DFT results

When HfZr2TiO8 in Cm is calculated with DFT (PBE), the shortest Hf–X distance (X in the first shell) is 2.043 Å and the longest Hf bond length in the first coordination shell is 2.132 Å.
When Sc2Ru3Ni3C2 in P-4m2, #115 (+1% biaxial strain parallel to (001)) is calculated with DFT (PBE), the density of states within about 0.2 eV of the Fermi energy is 0.647 states/eV per atom, the strain energy is 2.908 meV atom⁻¹ and the mean in-plane stress σ∥ (positive = tensile) is 3.677 GPa.
When AgPdSi2 in Cmcm, #63 is calculated with PET-OMat-S (machine-learned potential), the E_f is -0.07 eV/atom.
As measured, MnCuSb (F-43m) has an ordered moment of 3.9 μB (for Mn, at a low temperature, by neutron diffraction, on a powder and a single crystal). We ran DFT (PBE) on MnCuSb in F-43m, #216 (remark: not the ground state) and found that its density of states within about 0.2 eV of the Fermi energy is 0.446 states/eV per atom, its mean Fermi velocity ⟨vF⟩ is 5.589 10⁵ m/s, its spin polarization around the Fermi energy is -23.74 % and its largest on-site spin moment is 4.317 Bohr magnetons.
We ran DFT-LDA on NbReCo2P2 in Pmn21 (remark: doubtful: the average over energy may be far from the value at the Fermi level itself, and can even change the other way) and found that its density of states within about 0.4 eV of the Fermi energy is 0.706 states/eV per atom.
When an atomically thin sheet of FeCl2 is calculated with AM05, the work function φ is 5.34 eV.
We ran DFT (PBE) on TaTiCSi in R3m, #160 and found that its density of states within about 0.2 eV of the Fermi energy is 0.614 states/eV per atom.
As measured, Sr3PbO (Pm-3m) has a volume of 27.32 Å³/atom (diffraction). When inverse perovskite Sr3PbO is calculated with PBE+D3 (remark: doubtful), the atomic volume is 27.6 Å^3/atom.
In the lab, unstrained Ge (P43212) shows a volume of 20.45 Å³/atom (diffraction). When ST12 Ge (-0.75% uniaxial strain parallel to [110]) is calculated with DFT (PBE), the atomic volume is 21.5 Å^3/atom.
When BaSrHf2O6 in Pmm2, #25 (at a pressure of 3 GPa) is calculated with GLLB-SC (remark: doubtful), the direction-averaged hole mass mh (harmonic mean) is 1.674 m₀.
We ran PET-MAD-S 1.6 (machine-learned potential) on BaSrHfTiO6 in F-43m, #216 (-1.6% biaxial strain parallel to (001)) and found that its atomic volume is 13.0 Å^3/atom.
We ran PET-OMAD-S (machine-learned potential) on Zn4SiGe3N8 in P1 (+1.2% uniaxial strain along [010]) and found that its atomic volume is 11.7 Å^3/atom.
When Ga3AlPBi3 in Cm is calculated with DFT-LDA (remark: doubtful), the density of states within about 0.2 eV of the Fermi energy is 0.092 states/eV per atom.
When Sn3TeSe5 in P3m1, #156 is calculated with PBE+D3(BJ), the mass per unit volume is 6.163 g/cm3, the average nearest-neighbor distance is 2.758 Å, the a-axis length is 3.863 Å, the lattice parameter c is 18.32 Å and the average distance from the Sn site to its 6 nearest neighbors is 2.769 Å.
When AuSbS2 in P4mm, #99 (+2.4% uniaxial strain parallel to [110]) is calculated with r2SCAN+D3(BJ), the density of states within about 0.2 eV of the Fermi energy is 0.220 states/eV per atom and the mean Fermi velocity ⟨vF⟩ is 10.91 10⁵ m/s.
We ran PW91 on Mg2HgZn2O5 in R3m, #160 and found that its theoretical Eg^dir is 0.165 eV.
When CsMnBi (P4/nmm) is measured, a = 4.876 Å (295 K, neutron powder diffraction). When CsMnBi in P4/nmm is calculated with DFT (r2SCAN), the mass per unit volume is 6.009 g/cm3, the average nearest-neighbor distance is 3.212 Å, the a-axis length is 4.891 Å, the lattice parameter c is 9.169 Å and the average distance from the Cs site to its 8 nearest neighbors is 3.925 Å.
Measurements on LiCaAlF6 (P-31c) find an optical gap of 10.7 eV (optical absorption edge). When LiCaAlF6 in P-31c is calculated with DFT (PBEsol), the theoretical Eg^dir is 7.800 eV.
In the lab, FeNi2 (alloy, Fm-3m) shows a saturation moment per atom of 1.444 μB (2 K, SQUID). We ran DFT (PBEsol) on FeNi2 in I4/mmm, #139 and found that its net spin moment is 1.28 Bohr magnetons per atom.
We ran DFT (PBE) on Mn2Fe2PdNi3 in Pmmm, #47 (-0.75% uniaxial strain parallel to [010]) and found that its atomic volume is 12.5 Å^3/atom.
When ZnCd3Te4 in P-43m, #215 is calculated with Stillinger-Weber (force field), the Hill-averaged shear modulus GH is 20.49 GPa, the Young's modulus (Voigt–Reuss–Hill average) is 53.45 GPa, the C11 is 66.86 GPa, the C12 is 34.76 GPa, the C44 is 24.13 GPa and the νH is 0.304.
When SnSi2C3 in P6_3mc, #186 is calculated with DFT (r2SCAN), the direction-averaged hole mass mh (harmonic mean) is 0.560 m₀, the Hill-averaged shear modulus GH is 143.8 GPa, the Young's modulus (Voigt–Reuss–Hill average) is 343.5 GPa, the C11 is 392.2 GPa and the C12 is 96.61 GPa.
When Cr2CN in P-6m2, #187 is calculated with revPBE, the density of states within about 0.2 eV of the Fermi energy is 0.460 states/eV per atom.
We ran revPBE on Zn2SSe in P-4m2 (remark: without LO-TO splitting) and found that its maximum zone-center phonon frequency (no LO-TO splitting) is 263 cm⁻¹.
We ran DFT (PBE) on CdZnSeTe in Pm (-2% biaxial strain in the (001) plane) and found that its atomic volume is 28.9 Å^3/atom.
We ran DFT (PBEsol) on PdNiPb in P4/nmm, #129 and found that its density of states within about 0.2 eV of the Fermi energy is 0.576 states/eV per atom, its ħω_p (directional average) is 4.371 eV, its ħω_p,ab is 4.326 eV, its Drude plasma energy ħω_p along the c axis is 4.460 eV, its ρ0λ averaged over transport directions is 13.41 10⁻¹⁶ Ω m² and its ρλ figure of merit for basal-plane transport is 13.69 10⁻¹⁶ Ω m².
We ran DFT (PBEsol) on ZrTiS4 in P-4m2, #115 and found that its atomic volume is 18.8 Å^3/atom.
We ran PET-OMat-S (machine-learned potential) on CuPt-ordered InGaSb2 in R3m, #160 and found that its atomic volume is 33.3 Å^3/atom.
We ran DFT-LDA on W2Sn3S5Se5 in P3m1, #156 and found that its E_f is -0.39 eV/atom.
When Al5PAs4 in I-4, #82 (-3% biaxial strain parallel to (001)) is calculated with DFT (PBE), the lowest q = 0 optical phonon frequency ν_opt (minus sign if imaginary) is 113.1 cm⁻¹.
We ran PBE+D3(BJ) on CuInI4 in R-3m, #166 and found that its a-axis length is 4.086 Å, its lattice parameter c is 78.58 Å, its mass per unit volume is 6.015 g/cm3, its average nearest-neighbor distance is 2.932 Å, its shortest In–X distance (X in the first shell) is 3.056 Å and its longest In bond length in the first coordination shell is 3.061 Å.
When Janus SnSSe (+0.8% biaxial strain parallel to (0001)) is calculated with GW (G₀W₀@PBE), the theoretical Eg^dir is 1.583 eV.